With DFT-r2SCAN, we obtain for rock-salt TlBr (space group Fm-3m) a ΔE_f of -1.0 eV/atom. Experimentally, TlBr (Pm-3m) has a formation enthalpy of -173 kJ/mol (298 K). Calculations on CdZnGe2O6 (space group R3) with DFT-HSE06 yield a ΔE_f of -1.5 eV/atom. With DFT-r2SCAN, we obtain for L12 FePt3 a ΔE_f of -0.3 eV/atom. In experiments on it, the formation enthalpy is -82.6 kJ/mol (give or take 0.024). Calculations on Ti3W2ReSi12 (space group P6422) with DFT-r2SCAN yield a ΔE_f of -0.4 eV/atom. Calculations on PtSe2 (platinum diselenide) (space group Fd-3m) with DFT-HSE06 yield a ΔE_f of -0.5 eV/atom. With DFT-r2SCAN, we obtain for LuZrPd6 (space group Fm-3m) a ΔE_f of -0.9 eV/atom. With DFT-r2SCAN, we obtain for Hf3Co3SnSb2 (space group Imm2) a ΔE_f of -0.6 eV/atom. Calculations on Rh3Sn2Bi (space group P-62m) with DFT-r2SCAN yield a ΔE_f of -0.3 eV/atom. With r2SCANh, we obtain for Na6Cu3Ti2SnO12 (space group C2/m) a ΔE_f of -2.0 eV/atom. Calculations on LiAg3Si2P4 (space group C2) with DFT-r2SCAN yield a ΔE_f of -0.2 eV/atom. Calculations on Sr2LaGe3O9 (space group P-3m1) with r2SCAN+rVV10 yield a ΔE_f of -2.6 eV/atom. Calculations on RbLuZnF6 (space group Imma) with PBE0 yield a ΔE_f of -3.3 eV/atom. With r2SCAN+rVV10, we obtain for Ba2ZnSbO6 (space group Fm-3m) a ΔE_f of -2.2 eV/atom. Calculations on LiMnCoSb (space group F-43m) with DFT-r2SCAN yield a ΔE_f of -0.2 eV/atom. With DFT-r2SCAN, we obtain for Cd4TeS3 (space group P3m1) a ΔE_f of -0.7 eV/atom. Calculations on Sr5Nb4O15 (space group P321) with DFT-r2SCAN yield a ΔE_f of -3.2 eV/atom. With DFT-r2SCAN, we obtain for Nb3Mo2B12 (space group R-3m) a ΔE_f of -0.6 eV/atom. With DFT-r2SCAN, we obtain for Y3InC2 (space group Pmmn) a ΔE_f of -0.4 eV/atom. With DFT-r2SCAN, we obtain for NiSc6N4 (space group I4/mmm) a ΔE_f of -1.7 eV/atom. Calculations on CrB-type tantalum monoboride with DFT-r2SCAN yield a ΔE_f of -0.9 eV/atom. Calculations on VO (space group P63/mmc) with HSEsol yield a ΔE_f of -2.5 eV/atom. In the lab, VO (face-centred cubic, Fm-3m) shows a formation enthalpy of -431.8 kJ/mol (298 K). With DFT-r2SCAN, we obtain for Ca2LaIr (space group Pnma) a ΔE_f of -0.4 eV/atom. Calculations on Sn(C2H6)(HF)2F2·2H2O (space group P1) with r2SCAN+rVV10 yield a ΔE_f of -1.0 eV/atom. With DFT-r2SCAN, we obtain for MgAs4 (space group P21/c) a ΔE_f of -0.3 eV/atom. As measured, MgAs4 (P41212) has a formation enthalpy of -126 kJ/mol (298 K). With DFT-r2SCAN, we obtain for KBa2Sb2O7 (space group I4/mmm) a ΔE_f of -2.1 eV/atom. Calculations on Rb4Au3Cl (space group Im-3m) with DFT-r2SCAN yield a ΔE_f of -0.8 eV/atom. Calculations on ErHg2Cd (space group Fm-3m) with DFT (LDA) yield a ΔE_f of -0.5 eV/atom. With r2SCAN+rVV10, we obtain for NaAgIn2Se4 (space group P2/m) a ΔE_f of -0.7 eV/atom. Calculations on Li4WO5 (space group P-1) with r2SCAN+U yield a ΔE_f of -2.4 eV/atom. With DFT-r2SCAN, we obtain for Be12Si8BAsO24 (space group P-43m) a ΔE_f of -2.7 eV/atom. With r2SCAN+U, we obtain for Fe2Cr3O12 (space group P21/c) a ΔE_f of -1.6 eV/atom. Calculations on LiGa2 (space group P6222) with DFT-r2SCAN yield a ΔE_f of -0.2 eV/atom.